DFT results

- LiGaGe(112̄0) slab (P6₃mc, #186), 4.2 Å film: LDA electron affinity 3.46 eV
- TiWRuCu (P4mm), (110) surface, 6.6 Å film: r²SCAN work function 4.77 eV
- CaAg (Cmcm, #63): PBEsol lattice constant a 4.045 Å, lattice constant b 11.13 Å, lattice constant c 4.600 Å, density 4.744 g/cm³, mean distance to the nearest neighbour 2.974 Å, shortest distance between two atoms 2.817 Å [measured: a = 4.052, b = 11.447, c = 4.644 Å (single crystal, single-crystal X-ray diffraction, on the paper's own axes)]
- LiMnAs(100) slab (P4/nmm, #129), 3.8 Å film: LDA (remark: not the ground state; doubtful: it includes the strain energy of another functional's geometry) surface energy 1.12 J/m2